Calculated properties

crystal & symmetry & system & functional & result & lab value \\
\hline
Li2BaGa2Ge2 & R-3m & (10-17) surface & r2SCAN meta-GGA & E$_{vac}$ − E$_{F}$ 3.7 eV & - \\
TlGeS$_{2}$ & Pnma, #62 & - & HSE06 hybrid DFT & calculated smallest direct band-gap energy E$_{g}$,dir 2.22 eV & - \\
perovskite SrBiO$_{3}$ & - & - & HSE06 hybrid DFT & calculated smallest direct band-gap energy E$_{g}$,dir 2.03 eV & - \\
ordered Ga$_{0.5}$Al$_{0.5}$Sb & R3m, #160 & - & G0W0 from r2SCAN (with r2SCAN's spin-orbit coupling added) & calculated direct QP gap (G₀W₀+SOC) 0.98 eV; calculated ΔE$_{g}$ (direct minus fundamental, SOC-corrected G0W0) 0.00 eV & - \\
LiPN$_{2}$ & I$\bar{4}$2d, #122 & - & derived from r2SCAN and from AFQMC on cohesion (with the RPA's size correction) & cohesive energy per unit volume (AFQMC) 0.4997 eV/Å³ & - \\
TiGa2 & I41/amd & - & r2SCAN meta-GGA & magnetic moment 0.0 Bohr magnetons per atom & - \\
Sc3SiTe2 & C2/m & - & r2SCAN+rVV10 & heat of formation -1.2 eV/atom & - \\
Li$_{3}$BP$_{2}$O$_{8}$ & P$\bar{1}$, #2 & - & diffusion Monte Carlo on cohesion (with LDA's fixed nodes, against r2SCAN) & ΔE$_{coh}$ (DMC − DFT) -0.03 eV/atom & - \\
Mn$_{3}$CoSi$_{4}$ & R3, #146 & - & r2SCAN meta-GGA & density 6.07 g/cm^3; ΔE vs. competing phases 44 meV per atom; E$_{coh}$ 4.47 eV/atom; total DOS at the Fermi energy 0.37 per eV per atom & - \\
Ca$_{5}$Sb$_{3}$O & I4/mcm, #140 & - & HSE06 hybrid DFT & calculated band gap 0.0 eV & - \\
CuGa3P2Se2 & P-4m2 & - & r2SCAN meta-GGA & bulk modulus 78 GPa & - \\
NaGe$_{2}$N$_{3}$ & Cmc2$_{1}$, #36 & - & r2SCAN meta-GGA & magnetic moment 0.0 Bohr magnetons per atom & - \\
ordered Ba$_{0.5}$Sr$_{0.5}$MoO$_{3}$ & Fm$\bar{3}$m, #225 & u: 4.1, j: 0.1, double counting: following, bands: pbesol, kelvin: 600 & PBEsol+DMFT at 600 K with U = 4.1 eV and J = 0.1 eV & magnetic-ion character at the poorer band edge in DMFT, set to 0 if gapless or if a wide band determines the gap 0.00 % & - \\
BaMo6S8 & R-3 & - & r2SCAN meta-GGA & volume per atom 20 A^3/atom & volume 19.54 Å³/atom (177 K, diffraction) \\
Zr$_{5}$AgBi$_{3}$ & P6$_{3}$/mcm, #193 & (0001) surface & r2SCAN meta-GGA & E$_{surf}$ 1.2 J m-2 & - \\
LiAgAl$_{2}$Se$_{4}$ & I$\bar{4}$, #82 & - & AFQMC on the volume (with the RPA's size correction) & auxiliary-field QMC bulk modulus B 48.6 GPa; V$_{AFQMC}$ 23.54 A^3/atom; volume correction ΔV/V from AFQMC -1.5 % & - \\